Formula  Symmetry  System  Theory  Remark  Result  measured
trigonal CuZnOS  P3m1  (11-20) face, 6.6 Å thick film  vdW-DF2  doubtful: it includes the strain energy of another functional's geometry  surface formation energy 0.45 J m⁻²  -
Y2TiMnGa2B  Cm  -  r2SCAN  -  bulk modulus 81 GPa  -
tetragonal In2Al3P5  I-4m2  point defect V_P[0] (next to 2 Al and 2 In), 30-atom simulation cell, with respect to the elemental phases  PBEsol  -  defect formation energy 3.18 eV  -
monoclinic Ba2In2Bi2P  C2/m  point defect Sn_Bi, sublattice concentration 1/8  PBEsol  doubtful  ΔE_sub 0.11 eV  -
monoclinic potassium tetraiodoaurate  P2_1/c  (001) face, 6.8 Å thick film  HSE06  -  VBM depth below vacuum 6.20 eV  -
rhombohedral SrCaNCl  R3m  -  SCAN+rVV10  doubtful: it includes the strain energy of another functional's geometry  ΔH_f -1.81 eV per atom  -
tetragonal La2Pt3AgGe4  P-4m2  point defect Ge_Pt[0] (5-fold site), 30-atom host supercell  r2SCAN  -  average DOS within approximately ±0.4 eV of the Fermi level 0.395 states/eV per atom  -
cubic Cs2MnCl6  Fm-3m  (110) face, 14.3 Å thick film  r2SCAN  -  electron affinity χ 5.71 eV  -
monoclinic Si3CO8  C2  -  mTASK  doubtful  direction-averaged hole mass m_h (harmonic mean) 4.733 m₀  -
ZnIn2SnN4  Pmm2  -  PBEsol  -  bulk modulus 136 GPa  -
hexagonal Ge5Si  P-62m  (10-11) face, d_slab = 8.8 Å, hydrogen termination  LDA  -  VBM depth below vacuum 4.83 eV  -
rhombohedral Ge7Si5C2  R3m  point defect Sn_Ge (site 7 of 7), sublattice concentration 1/21  SevenNet-l3i5 (machine-learned potential)  -  ΔE_sub 0.67 eV  -
hexagonal MgZr6Bi2  P-62m  (10-10) face, 6.7 Å thick film  HSE06  -  WF 3.34 eV  -
SiSn  I213  (001) surface, 7.1 Å film, hydrogen-capped  HSEsol  -  VBM depth below vacuum 4.45 eV  -
cubic Cs2FeNiC6N6  Fm-3m  point defect N_C[0], 32-atom simulation cell, with respect to the elemental phases  MACE-MPA-0 (machine-learned potential)  -  defect formation energy -0.17 eV  -
Au2Zn3  Fdd2  (100) surface, 9.2 Å film  AM05  -  WF 4.62 eV  -
hexagonal Zr2VC  P6_3/mmc  (11-20) face, 8.0 Å thick film  MACE-MPA-0 (machine-learned potential)  doubtful: the cell, or its vacuum, may be too small for this result  surface formation energy 1.47 J m⁻²  -
SrInP  P4/nmm  (110) surface, 9.1 Å film  HSE12  doubtful  average DOS within approximately ±0.2 eV of the Fermi level 0.177 states/eV per atom  -
cubic magnesium germanide  -  -  HISS  -  calculated direct band gap 2.125 eV  smallest direct gap = 1.64 eV
tetragonal Ta5Ga3  I4/mcm  -  rev-vdW-DF2  doubtful: it includes the strain energy of another functional's geometry  ΔH_f -0.24 eV per atom  formation enthalpy = -226.4 kJ/mol (powder, direct synthesis calorimetry at 1373 K)
orthorhombic RuRhAl12  Amm2  point defect V_Al[0] (next to 9 Al and 2 Ru), 28-atom simulation cell, with respect to the elemental phases  MACE-MPA-0 (machine-learned potential)  -  defect formation energy 1.16 eV  -
Mg5VO6  C2/m  -  r2SCAN  -  calculated energy of the lowest unoccupied state relative to the highest occupied state 1.837 eV  -
V14PdIr  Pm-3m  -  r2SCAN  -  ΔH_f -0.19 eV per atom  -
tetragonal RuRh2NiAl4  P4mm  -  r²SCAN+rVV10  -  ΔH_f -0.95 eV per atom  -
trigonal SrAg2SeTe  P3m1  -  MACE-MPA-0 (machine-learned potential)  -  ΔH_f -0.83 eV per atom  -
trigonal Cs2KI3  P-3m1  (11-20) face, 5.2 Å thick film  PBEsol  -  surface formation energy 0.14 J m⁻²  -
monoclinic Mn3PtNi4  C2/m  -  r2SCAN  -  average DOS within approximately ±0.4 eV of the Fermi level 0.541 states/eV per atom; spin polarization near the Fermi level -37.48 %; highest spin moment of any atom 3.813 Bohr magnetons  -
cubic PtZnIn  F-43m  (110) face, 8.7 Å thick film  r²SCAN+SOC  -  WF 4.37 eV  -
monoclinic YScAsTe  Cm  -  rev-vdW-DF2  -  average DOS within approximately ±0.4 eV of the Fermi level 0.453 states/eV per atom  -
tetragonal Hf2Ge  I4/mcm  point defect K_Hf, sublattice concentration 1/16  HSE06  -  average DOS within approximately ±0.4 eV of the Fermi level 0.472 states/eV per atom  -
MnFe2PdNi2  -  (110) film, about 7 Å thick (on the ordered crystal's own axes)  LDA  -  magnetic moment per atom 1.83 μB per atom  -
trigonal TaWN  P31m  (10-10) face, 13.5 Å thick film  r2SCAN  -  surface formation energy 2.64 J m⁻²  -